DFT results

Formula, Symmetry, Theory, Bulk modulus B0 [GPa], experiment
delafossite CuGaO2, R-3m, r²SCAN+U+rVV10, 176, "bulk modulus = 202 GPa (delafossite, powder)"
CoTiO3, R3c, r²SCAN+U, 194, -
Ca2MgO3, P-3m1, r²SCAN, 129, -
HfZrC, C2/m, GGA-PBEsol, 137, -
Ba3Y4O9, R32, r²SCAN+rVV10, 113, -
Mg4VO5, I4/m, r²SCAN+U+rVV10, 174, -
chondrodite Mg5Si2O8F2, -, r²SCAN+rVV10, 128, -
M'-YTaO4, P2/c, r²SCAN, 157, -
Ba2Se3, C2/m, r²SCAN+rVV10, 38, -
Y3Fe2Si3, Cmcm, r²SCAN, 93, -
scheelite-type SrMoO4, I41/a, r²SCAN, 73, "bulk modulus = 71 GPa (scheelite, powder, 300 K, high-pressure x-ray diffraction)"
ScGaO3, C2/m, r²SCAN, 161, -